| Crystal | Space group | System | Method | Remark | Result | observed |
|---|---|---|---|---|---|---|
| Hf2Mn3Co | R-3m | - | DFT-LDA | - | D(E) averaged from about 0.2 eV below to about 0.2 eV above E$_{F}$ 1.363 states/eV per atom; spin polarization near the Fermi level -10.18 %; maximum local spin moment 0.242 Bohr magnetons | - |
| cubic perovskite CaCrO$_{3}$ | - | - | DFT (PBEsol) | not the ground state | D(E) averaged from about 0.2 eV below to about 0.2 eV above E$_{F}$ 0.734 states/eV per atom; spin polarization near the Fermi level 69.63 %; maximum local spin moment 1.168 Bohr magnetons | CaCrO3 (perovskite, Pnma): ordered moment 1.2 μB (for Cr, quoted experimental value) |
| Ag$_{5}$Sn$_{2}$ | #2 | biaxial ε$_{∥}$ = +1.6%, (010) plane | DFT (r2SCAN) | - | D(E) averaged from about 0.2 eV below to about 0.2 eV above E$_{F}$ 0.303 states/eV per atom; strain-induced change in total energy 2.621 meV/atom; ⟨σ$_{∥}$⟩ (tension positive) 1.350 GPa | - |
| RhCo$_{3}$ | #187 | using the FeCo$_{3}$ cell parameters | hybrid DFT (HSE06) | - | D(E) averaged from about 0.2 eV below to about 0.2 eV above E$_{F}$ 0.405 states/eV per atom; spin polarization near the Fermi level -33.04 %; maximum local spin moment 2.119 Bohr magnetons | - |
| UReB3 | P63/mmc | +1.6% uniaxial strain along [11-20] | DFT (PBEsol) | - | D(E) averaged from about 0.2 eV below to about 0.2 eV above E$_{F}$ 0.720 states/eV per atom; strain-induced change in total energy 4.751 meV/atom; σ$_{uniaxial}$ (tensile > 0) 8.223 GPa | - |
| BaIrGa$_{2}$ | #63 | - | DFT (r2SCAN) | doubtful | D(E) averaged from about 0.2 eV below to about 0.2 eV above E$_{F}$ 0.469 states/eV per atom | - |
| TaTiCo$_{2}$ | #123 | -4.5% axial strain along [001] at fixed cross-section | DFT (r2SCAN) | - | D(E) averaged from about 0.2 eV below to about 0.2 eV above E$_{F}$ 1.108 states/eV per atom; ⟨v$_{F}$⟩ 3.517 10⁵ m/s; strain-induced change in total energy 27.83 meV/atom; σ$_{uniaxial}$ (tensile > 0) -15.79 GPa | - |
| YScIn6 | P4/mmm | - | mBEEF | - | D(E) averaged from about 0.2 eV below to about 0.2 eV above E$_{F}$ 0.427 states/eV per atom | - |